First-principles data

## ScGaAl2N4 (P2/m)
r2SCAN results
density: 4.986 g/cm3
average nearest-neighbor distance ⟨d_NN⟩: 2.065 Å
cell length a: 5.124 Å
b: 2.989 Å
length of lattice vector c: 5.173 Å
cell angle beta (conventional cell): 109.2 degrees

## PdZn (C2/m)
r2SCAN results
density: 10.10 g/cm3
average nearest-neighbor distance ⟨d_NN⟩: 2.612 Å
cell length a: 9.388 Å
b: 2.856 Å
length of lattice vector c: 4.399 Å
cell angle beta (conventional cell): 106.8 degrees

## Li3ClIBr (Cc)
r2SCAN results
density: 2.824 g/cm3
average nearest-neighbor distance ⟨d_NN⟩: 2.468 Å
cell length a: 7.211 Å
b: 12.59 Å
length of lattice vector c: 7.205 Å
cell angle beta (conventional cell): 108.9 degrees

## Pb3SrO4 (Cmmm)
HSE06 results
density: 9.130 g/cm3
average nearest-neighbor distance ⟨d_NN⟩: 2.575 Å
cell length a: 7.367 Å
b: 10.39 Å
length of lattice vector c: 3.674 Å
average distance between Pb and its 6 nearest neighbours: 2.616 Å

## KNaAsH (P3m1)
r2SCAN results
density: 2.325 g/cm3
average nearest-neighbor distance ⟨d_NN⟩: 2.260 Å
cell length a: 5.083 Å
length of lattice vector c: 4.406 Å
⟨d⟩ from the K site to its 3 NNs: 3.015 Å

## GaPTe2Se2 (P1)
r2SCAN results
density: 4.659 g/cm3
average nearest-neighbor distance ⟨d_NN⟩: 2.346 Å
cell length a: 6.092 Å
b: 6.110 Å
length of lattice vector c: 6.367 Å
⟨d⟩ from the Te site to its 2 NNs: 2.559 Å

## In3GaTe2S2 (Cm)
r²SCAN+D3(BJ) results
density: 4.973 g/cm3
average nearest-neighbor distance ⟨d_NN⟩: 2.554 Å
cell length a: 17.95 Å
b: 4.016 Å
length of lattice vector c: 6.933 Å
cell angle beta (conventional cell): 101.4 degrees

## NbNi2Si2 (I4/mmm)
r2SCAN results
density: 6.940 g/cm3
average nearest-neighbor distance ⟨d_NN⟩: 2.342 Å
cell length a: 3.586 Å
length of lattice vector c: 9.914 Å
⟨d⟩ from the Nb site to its 16 NNs: 2.922 Å

## LuAsSSe3 (P1)
PBEsol results
density: 6.292 g/cm3
average nearest-neighbor distance ⟨d_NN⟩: 2.429 Å
cell length a: 5.598 Å
b: 5.628 Å
length of lattice vector c: 5.640 Å
⟨d⟩ from the Lu site to its 4 NNs: 2.879 Å

## Ta2Nb2Mo3Pt (Pmmm)
r2SCAN results
density: 12.85 g/cm3
average nearest-neighbor distance ⟨d_NN⟩: 2.749 Å
cell length a: 3.257 Å
b: 4.529 Å
length of lattice vector c: 9.030 Å
average distance between Nb and its 8 nearest neighbours: 2.788 Å

## wurtzite CdSe (P63mc)
r2SCAN results
density: 5.504 g/cm3
average nearest-neighbor distance ⟨d_NN⟩: 2.655 Å
cell length a: 4.340 Å
length of lattice vector c: 7.079 Å
average distance between Se and its 4 nearest neighbours: 2.657 Å
experimental value: density 5.68 g/cm³ (hexagonal, class 6mm), a = 4.3, c = 7.011 Å (wurtzite, powder, X-ray total scattering PDF refinement)

## BaRu2O6 (P-31m)
r2SCAN results
density: 5.438 g/cm3
average nearest-neighbor distance ⟨d_NN⟩: 2.014 Å
cell length a: 5.294 Å
length of lattice vector c: 5.479 Å
⟨d⟩ from the Ba site to its 6 NNs: 2.688 Å

## Sn3Si11 (R3m)
r2SCAN results
density: 3.426 g/cm3
average nearest-neighbor distance ⟨d_NN⟩: 2.403 Å
cell length a: 4.017 Å
length of lattice vector c: 69.21 Å
⟨d⟩ from the Sn site to its 4 NNs: 2.541 Å

## InY4Zn2Al (R-3m)
r2SCAN results
density: 5.451 g/cm3
average nearest-neighbor distance ⟨d_NN⟩: 3.082 Å
cell length a: 5.132 Å
length of lattice vector c: 25.17 Å
⟨d⟩ from the In site to its 14 NNs: 3.376 Å

## Bi2Te3S (P1)
PBEsol results
density: 7.082 g/cm3
average nearest-neighbor distance ⟨d_NN⟩: 2.767 Å
mean nearest-neighbor distance d_NN(S): 2.460 Å
mean nearest-neighbor distance d_NN(Te): 2.797 Å

## Ba3Sb2O8 (R-3m)
r2SCAN results
density: 5.704 g/cm3
average nearest-neighbor distance ⟨d_NN⟩: 2.049 Å
cell length a: 6.069 Å
length of lattice vector c: 21.45 Å
⟨d⟩ from the Sb site to its 4 NNs: 1.879 Å

## BiAlTe3 (P2_1/m)
PBEsol results
density: 6.626 g/cm3
average nearest-neighbor distance ⟨d_NN⟩: 2.869 Å
cell length a: 6.965 Å
b: 4.152 Å
length of lattice vector c: 10.88 Å
cell angle beta (conventional cell): 99.85 degrees

## yttrium bromide (C2/m)
r²SCAN+rVV10 results
density: 3.962 g/cm3
average nearest-neighbor distance ⟨d_NN⟩: 2.794 Å
cell length a: 7.080 Å
b: 12.23 Å
length of lattice vector c: 6.780 Å
cell angle beta (conventional cell): 110.3 degrees
experimental value: YBr3 (FeCl3 type, R-3): density 3.95 g/cm³

## BSF (R3m)
r²SCAN+D3(BJ) results
density: 2.535 g/cm3
average nearest-neighbor distance ⟨d_NN⟩: 1.553 Å
cell length a: 3.066 Å
⟨d⟩ from the S site to its 3 NNs: 1.956 Å

## MgHfPtZn (F-43m), +0.75% biaxial strain parallel to (001)
r2SCAN results
density: 11.35 g/cm3
average nearest-neighbor distance ⟨d_NN⟩: 2.803 Å
shortest center-to-vertex distance in the Hf coordination polyhedron: 2.803 Å
longest center-to-vertex distance in the Hf coordination polyhedron: 2.803 Å
strain component in the direction normal to (001): -1.066 %

## SrPb2SiCl2 (C2/m)
r2SCAN results
density: 5.178 g/cm3
average nearest-neighbor distance ⟨d_NN⟩: 2.845 Å
average distance between Sr and its 6 nearest neighbours: 3.023 Å
average distance between Pb and its 6 nearest neighbours: 3.256 Å

## Ca3AuN (Pm-3m), uniaxial [001] strain of +2.4%
r2SCAN results
density: 4.883 g/cm3
average nearest-neighbor distance ⟨d_NN⟩: 2.604 Å
shortest center-to-vertex distance in the Ca coordination polyhedron: 2.392 Å
longest center-to-vertex distance in the Ca coordination polyhedron: 2.461 Å
average strain perpendicular to the loading direction: -0.461 %

## Hg3SSe2 (Cc)
r2SCAN results
density: 7.736 g/cm3
average nearest-neighbor distance ⟨d_NN⟩: 2.604 Å
cell length a: 7.465 Å
b: 12.94 Å
length of lattice vector c: 7.462 Å
cell angle beta (conventional cell): 109.4 degrees

## Sr4SeTe3 (Cmmm)
r2SCAN results
density: 4.688 g/cm3
average nearest-neighbor distance ⟨d_NN⟩: 3.266 Å
cell length a: 9.342 Å
b: 13.20 Å
length of lattice vector c: 4.665 Å
⟨d⟩ from the Sr site to its 6 NNs: 3.302 Å

## W2IrCo (Pmmm)
r2SCAN results
density: 18.39 g/cm3
average nearest-neighbor distance ⟨d_NN⟩: 2.642 Å
cell length a: 2.721 Å
b: 3.814 Å
length of lattice vector c: 5.385 Å
⟨d⟩ from the Co site to its 12 NNs: 2.688 Å

## Ca2La4Pd3Pt3 (I4/mmm)
r2SCAN results
density: 9.056 g/cm3
average nearest-neighbor distance ⟨d_NN⟩: 3.098 Å
cell length a: 5.117 Å
length of lattice vector c: 21.57 Å
average distance between Pd and its 8 nearest neighbours: 3.127 Å
average distance between Pt and its 8 nearest neighbours: 3.128 Å

## Sr2TlInBr2Cl4 (P1)
r2SCAN results
density: 3.733 g/cm3
average nearest-neighbor distance ⟨d_NN⟩: 2.957 Å
cell length a: 7.675 Å
b: 7.788 Å
length of lattice vector c: 8.027 Å
average distance between Br and its 4 nearest neighbours: 3.193 Å

## KLi6PO6 (R-3m)
r2SCAN results
density: 2.866 g/cm3
average nearest-neighbor distance ⟨d_NN⟩: 1.887 Å
cell length a: 7.857 Å
length of lattice vector c: 6.755 Å
⟨d⟩ from the P site to its 6 NNs: 1.767 Å

## SiSO (I212121)
r2SCAN results
density: 2.283 g/cm3
average nearest-neighbor distance ⟨d_NN⟩: 1.795 Å
cell length a: 4.762 Å
b: 5.661 Å
length of lattice vector c: 8.219 Å
average distance between S and its 2 nearest neighbours: 2.113 Å

## InPtPd2 (P4/mmm)
r2SCAN results
density: 13.53 g/cm3
average nearest-neighbor distance ⟨d_NN⟩: 2.820 Å
cell length a: 4.035 Å
length of lattice vector c: 3.940 Å
⟨d⟩ from the In site to its 12 NNs: 2.831 Å

## Hf3N2O3 (Cmcm)
r2SCAN results
density: 9.099 g/cm3
average nearest-neighbor distance ⟨d_NN⟩: 2.087 Å
cell length a: 4.032 Å
b: 10.51 Å
length of lattice vector c: 10.54 Å
⟨d⟩ from the Hf site to its 6 NNs: 2.137 Å

## CaLaAuGa (F-43m)
r2SCAN results
density: 7.240 g/cm3
average nearest-neighbor distance ⟨d_NN⟩: 3.214 Å
cell length a: 7.422 Å
⟨d⟩ from the Au site to its 8 NNs: 3.214 Å